DFT results

Within PBEsol, Hf3Si3N8 (space group Pm) is found to have an effective mass of electrons of 0.65 m0.
RbCdBr₃ (space group Pm3̄m) was studied in PBEsol, where its wavenumber of the lowest-lying optical phonon at the Brillouin zone centre (negative if imaginary) equals 25.17 1/cm and its refractive index difference ne − no equals 0.000.
MgCu2-type SrAl₂ (space group Fd3̄m) was studied in r2SCAN, where its polycrystalline Poisson's ratio ν (Hill average) equals 0.186, its polycrystalline longitudinal sound velocity equals 5.648 km/s, its S-wave velocity of the polycrystalline material equals 3.510 km/s and its ΘD (elastic) equals 402.0 K.
InGa₄AlAs₆ (space group P3m1) (uniaxial [0001] strain of -1.5%, laterally clamped) was studied in HSE06@PBE, where its calculated electronic band gap equals 1.01 eV.
Within PBE, Mg₄YNbO₈ (space group I4̄) is found to have an effective mass of electrons of 0.56 m0.
InAlPSb (space group Pmm2) (under biaxial strain of +1% in the (001) plane) was studied in HSE06, where its calculated Eg (direct) equals 0.748 eV.
Within WC, a free-standing 2D crystal of Hf₂VSe₆ (biaxially strained in plane by +2.4%) is found to have a net spin moment of 0.13 μ_B/atom.
Within PBEsol, ZrSiC2 (space group P63mc) is found to have a calculated Eg (direct) of 0.454 eV.
cubic PbTiO₃ was studied in PET-OMAD-S+D3(BJ) (machine-learned potential) (remark: without LO-TO splitting), where its ω_max(Γ) equals 488 1/cm. Experimentally, PbTiO3 (tetragonal perovskite, P4mm) has a highest zone-centre phonon of 626.8 cm⁻¹ (ceramic, 300 K, unpolarised Raman).
Within PBEsol, a sheet of GeBi2Te4 (remark: doubtful) is found to have a VBM depth below vacuum of 5.21 eV.
Within PBEsol, MnGaTe2I (space group P2/m) (remark: doubtful: it relaxed to a cell whose proportions differ from the given one's by over 8%) is found to have a net spin moment of 0.00 μ_B/atom.
A sheet of Sb2SeTe2 (+1% uniaxial strain along a shortest lattice vector) was studied in PBE, where its calculated Eg (direct) equals 0.901 eV.
Within PBEsol, InGa5N6 (space group P31m) is found to have a calculated Eg (direct) of 1.369 eV.
ScCd₂NbO₆ (space group P4/mmm) (using the ScCd₂VO₆ cell parameters) was studied in PBE+U (remark: doubtful), where its average DOS within approximately ±0.2 eV of the Fermi level equals 0.018 states/eV per atom.
Within Stillinger-Weber (force field), CdZn₃SeTe₃ (space group P3m1) (under 4.5 GPa) (remark: without LO-TO splitting) is found to have an ω_max(Γ) of 320 1/cm.
Bi₅SbTe₆ (space group P3m1) was studied in GFN1-xTB (tight binding), where its wavenumber of the lowest-lying optical phonon at the Brillouin zone centre (negative if imaginary) equals 12.06 1/cm.
Within r2SCAN, Sc₃InN₄ (space group P2₁/m) (uniaxial [100] strain of -1.5%) is found to have a volume per atom of 11.7 A^3/atom.
Within PBEsol, TiWO₅ (space group Pmn2₁) is found to have a calculated electronic band gap of 0.68 eV.
Within rVV10, VSnTe4 (space group P2/m) (+1.5% shear strain between [100] and [010]) is found to have an average distance from each atom to its closest neighbor of 2.789 Å, a minimum distance from V to its nearest neighbors of 2.724 Å and a distance from V to its farthest first-shell neighbor of 2.764 Å.
Within PBE, RuZrMo4N6 (space group P3m1) (+2% uniaxial strain along [1-100]) is found to have an average DOS within approximately ±0.4 eV of the Fermi level of 0.553 states/eV per atom, a strain energy Es of 4.008 meV per atom and a uniaxial stress (tension positive) of 6.381 GPa.
Within PBEsol, CuCrO₂ (space group C2/m) (under biaxial strain of -0.5% in the (001) plane) (remark: doubtful) is found to have a hole conductivity effective mass (directional harmonic mean) of 2.550 m0.
Within PBE, WN (space group P6₃mc) is found to have a volume per atom of 11.8 A^3/atom. Experimentally, WN (P-6m2) has a volume of 10.23 Å³/atom (diffraction).
TaRuRhCo (space group Pmmm) (uniaxial [010] strain of +3%, laterally clamped) was studied in PET-OMat-S (machine-learned potential) (remark: without LO-TO splitting), where its ω_max(Γ) equals 205 1/cm.
ReWS₂Se₂ (space group P6̄m2) (uniaxial [11̄00] strain of +2%) was studied in rev-vdW-DF2 (remark: doubtful: it includes the strain energy of another functional's geometry), where its strain energy Es equals 0.430 meV per atom.